DFT results

Q: What does r²SCAN give for SnSi7 (space group R3m)?
A: The atomic volume is 22 Å3/atom.

Q: What does AM05 give for NaHClBr (space group Cm) (+0.75% biaxial strain in the (100) plane)?
A: The atomic volume is 27 Å3/atom.

Task: estimate the r²SCAN result for MnO (space group P4_2/mmc) (remark: not the ground state).
Answer: atomic volume 12 Å3/atom
Experiment gives MnO (Fm-3m) a volume of 10.98 Å³/atom (diffraction).

Q: What does HSE06 give for Fr2Ga2Bi2O (space group C2/m)?
A: The atomic volume is 34 Å3/atom.

Q: What does GGA-PBEsol give for MgCdO2 (space group R-3m) (+2% biaxial strain in the (0001) plane)?
A: The atomic volume is 11 Å3/atom.

Task: estimate the GGA-PBEsol result for SiSSe (space group I2_12_12_1).
Answer: atomic volume 24 Å3/atom

Q: What does r2SCAN+D3(BJ) give for ThSe2Cl2 (space group C2/m)?
A: The atomic volume is 30 Å3/atom.

Q: What does GGA-PBEsol give for Cs2LaAgI6 (space group P-3m1)?
A: The atomic volume is 43 Å3/atom.

Q: What does GGA-PBEsol give for BaCaAu2Sb2 (space group P-3m1)?
A: The atomic volume is 27 Å3/atom.

Q: What does r²SCAN give for TiCoGe (space group P-62m) (-2.4% uniaxial strain along [11-20])?
A: The atomic volume is 13 Å3/atom.

Task: estimate the r²SCAN result for InGa5Sb6 (space group P3m1) (-3% biaxial strain in the (10-10) plane).
Answer: atomic volume 29 Å3/atom

Q: What does HSE06 give for Co2HfSi2 (space group I4/mmm) (-0.75% biaxial strain in the (100) plane)?
A: The atomic volume is 13 Å3/atom.